Calculated properties

Q: What does DFT-r2SCAN give for ThNiPN (P4/nmm)?
A: The formation energy per atom is -1.38 eV atom⁻¹.

Q: What does DFT-HSE06 give for S1 Sc2 Se2 (Pmmm)?
A: The formation energy per atom is -1.98 eV atom⁻¹.

Task: estimate the DFT-r2SCAN result for As1 F6 Na1 (Fm3̄m).
Answer: formation energy per atom -2.57 eV atom⁻¹

Q: What does DFT-r2SCAN give for As1 Cd1 Cs1 S3 (Ama2)?
A: The cell volume per atom is 29.1 A^3/atom.
In experiments on As1 Cd1 Cs1 S3 (P21/c), the volume is 29.41 Å³/atom (296 K, diffraction).

Q: What does DFT-HSE06 give for NaAgP2S6 (F222)?
A: The formation energy per atom is -0.39 eV atom⁻¹.

Task: estimate the DFT-r2SCAN result for SrBeNBr (Cmce).
Answer: calculated electronic band gap 2.43 eV

Q: What does r2SCAN+U give for LiAlVF6 (P42nm)?
A: The cell volume per atom is 10.6 A^3/atom.

Task: estimate the DFT-PBE result for Rb₂LiYF₆ (rubidium lithium yttrium fluoride) (Fm3̄m).
Answer: ρ 3.84 g/cc, E_compound − E_competing phases 24 meV atom⁻¹ and cohesive energy (E_coh) 4.76 eV atom⁻¹

Q: What does DFT-r2SCAN give for K₂SrWO₅ (potassium strontium tungsten oxide) (Fmm2)?
A: The cell volume per atom is 17.7 A^3/atom.

Task: estimate the DFT-r2SCAN result for Dion–Jacobson CsNdTa₂O₇ (P4/mmm) (remark: 4f moments left out).
Answer: magnetic moment per atom 0.00 μ_B/atom

Q: What does DFT-r2SCAN give for intermetallic ZrIr₄Be (I4/mmm)?
A: The formation energy per atom is -0.72 eV atom⁻¹.

Task: estimate the DFT-r2SCAN result for Ba2MnSi2O7 (P-421m).
Answer: ρ 4.41 g/cc, E_compound − E_competing phases -22 meV atom⁻¹ and cohesive energy (E_coh) 6.08 eV atom⁻¹

Q: What does DFT-HSE06 give for YbPO4 (I41/amd)?
A: The calculated electronic band gap is 4.61 eV.

Q: What does DFT-r2SCAN give for intermetallic Ca₅NiZn₄ (P1̄)?
A: The ρ is 3.42 g/cc, the E_compound − E_competing phases is 11 meV atom⁻¹, the cohesive energy (E_coh) is 2.31 eV atom⁻¹ and the total DOS at the Fermi energy is 0.69 per eV per atom.

Q: What does DFT-r2SCAN give for SmGaGe (I41md)?
A: The cell volume per atom is 21.4 A^3/atom.

Task: estimate the r2SCAN+U+rVV10 fit to orders, mean field result for CsMnCl₄ (cesium manganese chloride) (P4/mbm).
Answer: T_N^MF (total-energy mapping) 566 K